Cd5Hg3Se6Te2 (space group R3m) / r²SCAN+D3(BJ) / energy of formation -0.49 eV/atom
BaSrTiS4 (space group P21/m) / PBEsol0 / calculated smallest direct gap 3.881 eV
Hf2TiS2Se4 (space group P3m1) / r2SCAN (remark: doubtful: it includes the strain energy of another functional's geometry) / energy of formation -1.54 eV/atom
Cr3Co (space group Pm-3n) / PBEsol / elastic constant C44 107.0 GPa / largest spin moment on one atom 0.672 μB / magnetocrystalline anisotropy (positive for an easy axis) 0.000 meV/atom / magnetocrystalline anisotropy per volume (positive for an easy axis) 0.000 MJ/m³ / orbital moment of the most magnetic element 0.035 μB / Poisson's ratio (Hill average) 0.295
AlB2 (space group P6/mmm) / PBEsol / density 3.173 g/cm³ / mean distance to the nearest neighbour 1.948 Å / lattice constant a 3.001 Å / lattice constant c 3.261 Å / mean distance from the Al site to its 12 nearest neighbours 2.379 Å; vs experiment: density 3.19 g/cm³ (hexagonal, X-ray), a = 3.004, c = 3.252 Å (polycrystal, 295 K, X-ray diffraction)
USbBi (space group P4/nmm), under biaxial strain of +3.6% in the (100) plane, other dimensions fixed / PBEsol / density of states within about 0.2 eV of the Fermi level 2.753 states/eV per atom / spin polarisation near the Fermi level 86.46 % / largest spin moment on one atom 2.040 μB / energy relative to the unstrained cell 32.02 meV/atom / mean in-plane stress, positive in tension 4.846 GPa
Co3Pd5 (space group P4/mmm), -3% biaxial strain in the (001) plane / PBEsol / density of states within about 0.2 eV of the Fermi level 0.946 states/eV per atom / spin polarisation near the Fermi level -63.24 % / largest spin moment on one atom 1.938 μB / magnetocrystalline anisotropy (positive for an easy axis) -0.009 meV/atom / magnetocrystalline anisotropy per volume (positive for an easy axis) -0.113 MJ/m³ / orbital moment of the most magnetic element 0.095 μB
Mo (space group P6/mmm) / r2SCAN (remark: doubtful: the cell is unstable against strain in DFT) / elastic constant C11 309.5 GPa / elastic constant C12 275.3 GPa / elastic constant C13 130.7 GPa / elastic constant C33 571.1 GPa / elastic constant C44 -50.46 GPa
WS2 (space group P-6m2), at 3 GPa / rev-vdW-DF2 / hole mass (harmonic mean over directions) 0.826 m_e; vs experiment: WS2 (single layer, P63/mmc): hole mass 0.4 m_e (monolayer, film, 110 K, ARPES)
PbTiH4 (space group R-3m) / PBEsol (remark: without LO-TO splitting) / top optical phonon 1450 cm-1
Pd2Ge (space group P4/nmm), (001)-plane biaxial strain: +2.4% / SG4 / density of states within about 0.2 eV of the Fermi level 0.207 states/eV per atom / energy relative to the unstrained cell 12.74 meV/atom / mean in-plane stress, positive in tension 5.448 GPa
Pd5AuCd2 (space group I4/mmm) / SevenNet-l3i5 (machine-learned potential) / lowest optical phonon at the zone centre (negative if imaginary) 60.34 cm⁻¹
NiPtBi3 (space group P21/m), ε = +1.5% along [001], all other strain components zero / SG4 / density of states within about 0.2 eV of the Fermi level 0.506 states/eV per atom
HfFeRhAl (space group F-43m) / r²SCAN-L / energy of formation -0.71 eV/atom
ZnAlSbSe (space group R3m) / PET-OMat-S (machine-learned potential) (remark: without LO-TO splitting) / top optical phonon 338 cm-1
SnH3Br (space group Pmn21) / TM (remark: doubtful: it includes the strain energy of another functional's geometry) / energy of formation -0.10 eV/atom